Simulation summary

crystal; space group; case; method; remark; result; measured
thallium mercury indium chloride TlHgInCl₆; P312; -; PET-MAD-S 1.6 (machine-learned potential); -; "elastic stiffness constant C44 6.17 GPa; Poisson's ratio ν_H in the Hill approximation 0.378; longitudinal wave velocity of the polycrystalline aggregate 2.322 km/s; speed of sound (shear waves, polycrystal) 1.027 km/s; Debye temperature (elastic) 109.5 K"; -
Rb₃ClBr₂; P3̄m1; 0.5 GPa; WC; -; calculated minimum vertical band gap 4.395 eV; -
Hf2CoZnGe2; P3m1; -; r2SCAN; -; formation energy from the elements -0.45 eV atom⁻¹; -
bismuth niobium oxide BiNbO₄; C2/c; +2% equibiaxial strain in (001); HSE06; without LO-TO splitting; highest optical phonon frequency at Γ 800 cm⁻¹; unstrained BiNbO4 (Pnna): highest zone-centre phonon 894 cm⁻¹ (powder, Raman scattering at room temperature)